{"formula": "ordered Sc0.5Al0.5N", "sg": "R3m", "case": "+3% uniaxial deformation along [0001]", "xc": "HSE06", "calculated smallest direct gap [eV]": 4.466}
{"formula": "Sc2ZnSi2", "sg": "P4/mbm", "xc": "PBEsol", "calculated band gap [eV]": 0.0}
{"formula": "MgTaRh2", "sg": "P4/mmm", "xc": "PBEsol", "energy of formation [eV/atom]": -0.5}
{"formula": "TaNbPt2", "sg": "C2/m", "case": "+2.4% biaxial strain in the (001) plane", "xc": "r²SCAN", "density of states within about 0.2 eV of the Fermi level [states/eV per atom]": 0.823, "energy relative to the unstrained cell [meV/atom]": 26.30, "mean in-plane stress, positive in tension [GPa]": 10.20}
{"formula": "ordered Cd0.4Zn0.6Te", "sg": "I-4m2", "xc": "r²SCAN", "hole mass (harmonic mean over directions) [m_e]": 0.227}
{"formula": "double perovskite Ca2LaTaO6", "xc": "r²SCAN", "hole mass (harmonic mean over directions) [m_e]": 3.144}
{"formula": "AuIn2SbTe2", "sg": "I-4m2", "xc": "PET-OMAD-S (machine-learned potential)", "shear modulus (Hill average) [GPa]": 11.06, "Young's modulus (Hill average) [GPa]": 30.72, "elastic constant C11 [GPa]": 69.12, "elastic constant C12 [GPa]": 27.05, "elastic constant C13 [GPa]": 40.62, "elastic constant C33 [GPa]": 57.82}
{"formula": "C54-TiSi2", "case": "-0.8% (100) biaxial strain", "xc": "HSE06", "density of states within about 0.2 eV of the Fermi level [states/eV per atom]": 0.276}
{"formula": "KTlH2F4", "sg": "I422", "xc": "PBEsol", "elastic constant C13 [GPa]": 18.81, "elastic constant C33 [GPa]": 49.91, "elastic constant C44 [GPa]": 7.72, "Poisson's ratio (Hill average)": 0.335, "longitudinal speed of sound in a polycrystal [km/s]": 3.094, "transverse speed of sound in a polycrystal [km/s]": 1.541}
{"formula": "SrLi2SiTe4", "sg": "I-42m", "case": "+2.4% (001) biaxial strain", "xc": "PBEsol", "remark": "without LO-TO splitting", "top optical phonon [cm-1]": 344}
{"formula": "Ta2NiAl3", "sg": "P63/mmc", "xc": "SOGGA", "volume [Å³/atom]": 14}
{"formula": "TiPdCoGa", "sg": "F-43m", "xc": "r²SCAN", "energy of formation [eV/atom]": -0.6}
{"formula": "LaSc2S3", "sg": "P-3m1", "xc": "r²SCAN", "resistivity times mean free path, ρλ (along c) [10⁻¹⁶ Ω m²]": 11.06}
{"formula": "Cu3N", "sg": "Pm-3m", "xc": "r²SCAN", "volume [Å³/atom]": 14, "experiment": "volume 13.87 Å³/atom (diffraction)"}
{"formula": "InAl2GaBAs5", "sg": "Cm", "case": "+2% (001) biaxial strain", "xc": "WC", "calculated smallest direct gap [eV]": 0.628}
{"formula": "Li2SnN2", "sg": "P-3m1", "xc": "r²SCAN", "highest zone-centre vibration of the computed cell [cm⁻¹]": 612.7}
{"formula": "C5Ge2Si3", "sg": "Imm2", "xc": "r²SCAN", "energy of formation [eV/atom]": 0.7}
{"formula": "CuGeP2", "sg": "I-42d", "case": "+1% biaxial strain in the (001) plane", "xc": "r²SCAN", "lattice constant a [Å]": 5.378, "lattice constant c [Å]": 10.36, "density [g/cm³]": 4.393, "mean distance to the nearest neighbour [Å]": 2.279, "shortest distance from Ge to its first shell of neighbours [Å]": 2.345, "longest distance from Ge to its first shell of neighbours [Å]": 2.345}
{"formula": "ordered Mg0.25Cd0.25Zn0.5Te", "sg": "P-4m2", "xc": "r²SCAN", "lowest optical phonon at the zone centre (negative if imaginary) [cm⁻¹]": 37.13, "mean lattice thermal conductivity at 300 K [W/(m K)]": 6.565, "lattice thermal conductivity across the c axis at 300 K [W/(m K)]": 7.330, "lattice thermal conductivity along the c axis at 300 K [W/(m K)]": 5.037, "mean lattice thermal conductivity at 300 K with a single isotope of each element [W/(m K)]": 6.758}
{"formula": "Nb3W2Al", "sg": "P4/mmm", "xc": "r²SCAN", "volume [Å³/atom]": 17}
{"formula": "BeCu2SiS4", "sg": "I-42m", "xc": "optB88-vdW", "remark": "doubtful: it includes the strain energy of another functional's geometry", "energy of formation [eV/atom]": -0.7}
{"formula": "YGa3", "sg": "Pm-3m", "xc": "TM", "density of states within about 0.2 eV of the Fermi level [states/eV per atom]": 0.412, "mean Fermi velocity [10⁵ m/s]": 7.316}
{"formula": "1T-VS2", "sg": "P-3m1", "case": "+2.4% uniaxial strain along [11-20], other dimensions held", "xc": "r²SCAN", "net moment [μB/atom]": 0.3}
{"formula": "AgInTe2", "sg": "R3m", "xc": "PBEsol", "density of states within about 0.2 eV of the Fermi level [states/eV per atom]": 0.183, "mean Fermi velocity [10⁵ m/s]": 3.592, "shear modulus (Hill average) [GPa]": 10.58, "Young's modulus (Hill average) [GPa]": 29.32, "elastic constant C11 [GPa]": 62.44, "elastic constant C12 [GPa]": 43.37}
{"formula": "bcc Ta", "xc": "HSE12s", "calculated band gap [eV]": 0.0, "experiment": "band gap 0 eV (a metal, no gap)"}
{"formula": "AlP", "sg": "P-6m2", "xc": "r2SCAN+D3(BJ)", "density of states within about 0.2 eV of the Fermi level [states/eV per atom]": 0.272, "mean Fermi velocity [10⁵ m/s]": 12.40, "energy relative to the zinc blende structure [meV/atom]": 580.3}
{"formula": "RbPtO6I", "sg": "P312", "xc": "mTASK", "remark": "doubtful", "mean electron mass [m_e]": 1.87}
{"formula": "NbPd2", "sg": "Immm", "case": "-2% (100) biaxial strain", "xc": "r²SCAN", "volume [Å³/atom]": 15}
{"formula": "OsBi2", "sg": "Pnnm", "xc": "r²SCAN", "volume [Å³/atom]": 24}
{"formula": "Mg3Pt2ZnGa3", "sg": "P-62m", "xc": "PET-MAD-S 1.6 (machine-learned potential)", "bulk modulus [GPa]": 89}
{"formula": "ZrAg5O3", "sg": "P31m", "xc": "optB88-vdW", "remark": "doubtful: it includes the strain energy of another functional's geometry", "energy of formation [eV/atom]": -0.9}
{"formula": "ScO2", "sg": "P-1", "case": "+2% uniaxial deformation along [001]", "xc": "HSE03", "density of states within about 0.2 eV of the Fermi level [states/eV per atom]": 0.174, "energy relative to the unstrained cell [meV/atom]": 1.405, "uniaxial stress, positive in tension [GPa]": 1.495}